Computed values

PBE run on Mn3FeGe4 in R3, No. 146 finished: a = 6.713 Å, c = 8.184 Å, volumetric mass density = 7.973 g/cm^3, average nearest-neighbor distance = 2.408 Å, shortest bond length from Mn to its first coordination sphere = 2.419 Å, largest Mn–ligand distance in the first coordination shell = 2.925 Å
PBE run on CrFe2P12 in P21/c, No. 14 finished: a = 4.710 Å, unit-cell parameter b = 13.72 Å, c = 7.078 Å, lattice angle β of the conventional cell = 101.5 °
PBE+D3(BJ) run on VPtS4 in P2/m finished: a = 5.103 Å, unit-cell parameter b = 3.410 Å, c = 5.990 Å, volumetric mass density = 5.963 g/cm^3, average nearest-neighbor distance = 2.377 Å, lattice angle β of the conventional cell = 90.08 °
PBEsol run on LiCo4PBi2 in P4/mmm, No. 123 finished: a = 3.583 Å, c = 11.79 Å, volumetric mass density = 7.590 g/cm^3, average nearest-neighbor distance = 2.363 Å
PBE+D3(BJ) run on VPtSe2Te2 in P2/m, No. 10 finished: a = 5.631 Å, unit-cell parameter b = 3.649 Å, c = 6.547 Å, volumetric mass density = 8.138 g/cm^3, average nearest-neighbor distance = 2.579 Å, lattice angle β of the conventional cell = 90.46 °
PBEsol run on monoclinic ZrO2 in P21/c, No. 14, uniaxially strained by +2% along [010] finished: a = 5.081 Å, unit-cell parameter b = 5.319 Å, c = 5.244 Å, volumetric mass density = 5.849 g/cm^3, average nearest-neighbor distance = 2.089 Å, shortest bond length from O to its first coordination sphere = 2.056 Å [lab value: ZrO2 (P21/c): a = 5.147, b = 5.204, c = 5.313 Å (X-ray powder diffraction, on the paper's own axes); unstrained ZrO2 (α, monoclinic, P21/c): density 5.68 g/cm³ (293 K)]
r²SCAN run on TaNb2N3 in Pmn21, No. 31, -0.8% equibiaxial strain in (001) finished: a = 2.925 Å, unit-cell parameter b = 8.574 Å, c = 5.131 Å, volumetric mass density = 10.55 g/cm^3, average nearest-neighbor distance = 2.214 Å, shortest bond length from Nb to its first coordination sphere = 2.217 Å
PBEsol run on Y2TaNbO8 in C2, No. 5, -1% equibiaxial strain in (001) finished: a = 6.890 Å, unit-cell parameter b = 10.79 Å, c = 5.047 Å, volumetric mass density = 6.717 g/cm^3, average nearest-neighbor distance = 1.959 Å, shortest bond length from Y to its first coordination sphere = 2.270 Å
PBE run on Hf3V4Fe3Si6 in P-62m, No. 189 finished: a = 7.375 Å, c = 4.914 Å
PBE run on MgCdSe2 in P3m1 finished: a = 4.315 Å, c = 7.001 Å, volumetric mass density = 4.334 g/cm^3, average nearest-neighbor distance = 2.620 Å, shortest bond length from Cd to its first coordination sphere = 2.663 Å, largest Cd–ligand distance in the first coordination shell = 2.676 Å
PBEsol run on Cs2NaInI6 in P4/mmm, No. 123 finished: a = 6.008 Å, c = 12.02 Å, volumetric mass density = 4.458 g/cm^3, average nearest-neighbor distance = 3.131 Å, shortest bond length from In to its first coordination sphere = 2.787 Å, largest In–ligand distance in the first coordination shell = 3.004 Å
PBE+D3(BJ) run on CuP2BiSe6 in P-31c, No. 163 finished: a = 6.521 Å, c = 12.93 Å, volumetric mass density = 5.640 g/cm^3, average nearest-neighbor distance = 2.333 Å, shortest bond length from P to its first coordination sphere = 2.214 Å, largest P–ligand distance in the first coordination shell = 2.268 Å [lab value: a = 6.541, c = 13.263 Å (293 K, diffraction)]